Computed values

Task: estimate the EV93 result for a (10-10) slab of GaAl2N3 (P31m) (thickness t = 9.4 Å).
Answer: calculated minimum direct band gap 2.728 eV
As measured, GaAl2N3 (alloy, P63mc) has a band gap of 4.87 eV (film, optical transmittance and reflectance).

Q: What does HSEsol give for Mg2ZnTe3 (Cc)?
A: The calculated minimum direct band gap is 2.752 eV.

Q: What does HSE give for a (010) slab of Cs2WO2F4 (C2/m) (thickness t = 9.2 Å)?
A: The calculated minimum direct band gap is 4.082 eV.

Q: What does GGA-PBEsol give for CaZrO3 (Cmcm)?
A: The calculated minimum direct band gap is 3.121 eV.

Q: What does DFT-LDA give for a (10-10) slab of Cd3S2Se (P6_3mc) (thickness t = 10.9 Å)?
A: The calculated minimum direct band gap is 1.098 eV.

Task: estimate the HISS+SOC result for In3BAs2Sb2 (Cm).
Answer: calculated minimum direct band gap 0.444 eV

Q: What does HISS give for the (010) surface of PdSnS (Pca21) (18.3 Å film) (remark: doubtful: the k-points may have missed a band edge, or a crossing of bands)?
A: The calculated minimum direct band gap is 0.582 eV.

Q: What does HSE give for the (001) surface of SrSeO4 (P21/c) (3.5 Å film)?
A: The calculated minimum direct band gap is 5.967 eV.

Task: estimate the r2SCAN+D4+SOC result for a (100) slab of BaAlSiF (P4/nmm) (thickness t = 4.2 Å).
Answer: calculated minimum direct band gap 0.773 eV

Task: estimate the GGA-PBEsol result for ZnSe (R3m).
Answer: calculated minimum direct band gap 1.265 eV
Measurements on ZnSe (cubic, F-43m) find a band gap of 2.6 eV.

Task: estimate the HSE result for a (100) slab of Ba2HgSb2 (Cmc2_1) (thickness t = 9.7 Å).
Answer: calculated minimum direct band gap 1.348 eV

Q: What does r²SCAN give for a slab model of the (110) surface of FrTlCl3 (thickness of about 8 Å, with substitution of the outermost Cl by Br)?
A: The calculated minimum direct band gap is 2.019 eV.

Task: estimate the HSE06+D3 result for a freestanding sheet of SnP2O6F2 (P-3) (2-layer).
Answer: calculated minimum direct band gap 7.016 eV

Q: What does DFT-LDA give for a freestanding sheet of HgTeSe2 (C2/m) (5-layer)?
A: The calculated minimum direct band gap is 0.466 eV.

Q: What does HSE give for KZnP (P6_3/mmc)?
A: The calculated minimum direct band gap is 1.640 eV.

Q: What does HSE06+D3(BJ) give for a freestanding sheet of CuAsO2 (P-1) (3-layer)?
A: The calculated minimum direct band gap is 2.561 eV and the harmonic mean of the directional hole effective masses is 1.044 m0.